| Compound | Space group | Case | Theory | Remark | Result | experiment |
|---|---|---|---|---|---|---|
| MnFeB2 | Pmc21 | (010) slab, 12.1 Å thick film | DFT (PBEsol) | - | density of states within about 0.2 eV of the Fermi level 0.621 states/eV per atom; spin polarisation near the Fermi level -23.31 %; largest spin moment on one atom 1.996 μB | - |
| CoNiSi2 | Pmn21 | silicon-site antimony (Sb_{Si}) (site 2 of 2), with 12.5% antimony and -1.5% equibiaxial strain parallel to (100) in the ordered crystal's frame | DFT-LDA | - | density of states within about 0.4 eV of the Fermi level 0.332 states/eV per atom | - |
| CsRbSnF6 | P3m1 | (11-20) slab, 6.2 Å thick film | DFT (PBEsol) | - | mean distance to the nearest neighbour 2.158 Å; distance between the film's outermost nuclei 5.359 Å; shortest distance between two atoms 1.953 Å | - |
| Hf4Se4Te3S | P3m1 | atomically thin sheet, 2-layer-thick film | PBE+D3(BJ) | - | mean distance to the nearest neighbour 2.672 Å; height between the outermost atoms 9.819 Å; mean spacing of the layers 6.383 Å | - |
| MgCuO2 | I41/amd | (001) surface, 4.5 Å film | DFT (PBE) | - | density of states within about 0.2 eV of the Fermi level 0.430 states/eV per atom | - |
| Pd2In3 | P-3m1 | (10-10) slab, 12.0 Å thick film | DFT (PBE) | - | mean distance to the nearest neighbour 2.750 Å; distance between the film's outermost nuclei 10.86 Å; shortest distance between two atoms 2.664 Å | - |
| TiTa | Cmmm | (100) slab, 4.9 Å thick film | DFT (PBEsol) | - | surface energy 2.19 J/m2 | - |
| Pb3ZrHfSnO9 | Cm | - | DFT (PBEsol) | doubtful | hole mass (harmonic mean over directions) 0.949 m_e | - |
| ZrTiN2 | P4/mmm | (110) surface, 6.6 Å film | vdW-DF | - | density of states within about 0.2 eV of the Fermi level 0.424 states/eV per atom | - |
| niobium monophosphide | P-6m2 | at a (0001) biaxial strain of +1.5% | DFT-LDA | - | density of states within about 0.4 eV of the Fermi level 0.342 states/eV per atom | - |
| NaAlGe | P4/nmm | - | MS2 | doubtful: it includes the strain energy of another functional's geometry | formation energy -0.19 eV/atom | - |
| Mg4AlSb | R-3m | neutral antimony vacancy (V_{Sb}), 24-atom cell, μi = μi(pure element) | SCAN | doubtful: it includes the strain energy of another functional's geometry | formation energy 2.58 eV | - |
| fluorite-type cobalt disilicide | - | (110) slab, 9.4 Å thick film | SevenNet-0 (machine-learned potential) | - | surface energy 0.99 J/m2 | - |
| 4H-ZnS | P63mc | (10-10) surface, 13.3 Å film | HSE06@PBE | - | theoretical band gap 2.98 eV | bulk ZnS (4H, P63mc): band gap = 3.85 eV |
| BAlAsSb | R3m | (11-20) slab, 3.8 Å thick film | r2SCAN meta-GGA | doubtful: it includes the strain energy of another functional's geometry | surface energy 0.69 J/m2 | - |
| ilmenite-type MgMnO3 | - | - | PBE+U | - | largest spin moment on one atom 3.046 μB | ordered moment = 2.527 μB (for Mn, 3 K, powder neutron diffraction) |
| MnNiP | Pnma | - | DFT-LDA | - | volume 10.5 Å³/atom | - |
| Al2NP | P3m1 | - | PET-OMat-S (machine-learned potential) | - | shear modulus (Hill average) 58.81 GPa; Young's modulus (Hill average) 150.4 GPa; elastic constant C11 182.2 GPa; elastic constant C12 61.62 GPa; elastic constant C13 76.61 GPa; elastic constant C33 239.5 GPa | - |
| tin(II) sulfide | Pnma | (010) slab, 6.0 Å thick film | DFT-LDA | - | ionization potential 4.97 eV | SnS (Pnma): ionisation energy = 4.71 eV (single crystal, 300 K, XPS) |
| Ge4SnSiN8 | P1 | neutral N vacancy (site 2 of 8), 28-atom cell | RPBE | doubtful | net spin moment of the cell 0.481 μB; largest spin moment on one atom 0.107 μB | - |
| In2Ga3P2As3 | Cm | neutral gallium vacancy (V_{Ga}) (next to 2 As and 2 P), 30-atom cell, μi = μi(pure element) | DFT (PBE) | doubtful: it includes the strain energy of another functional's geometry | formation energy 3.11 eV | - |
| MgZnO2 | P3m1 | - | DFT (PBE) | - | lattice constant a 3.297 Å; lattice constant c 10.44 Å | - |
| AlB2-type TiB2 | P6/mmm | V substituting for Ti, 1 in 8 | DFT (PBE) | - | density of states within about 0.4 eV of the Fermi level 0.189 states/eV per atom | - |
| ZnTe | F-43m | (110) surface, 13.0 Å film | PBE0@PBE | - | theoretical band gap 3.29 eV | bulk ZnTe (cubic, F-43m): band gap = 2.2 eV (298 K) |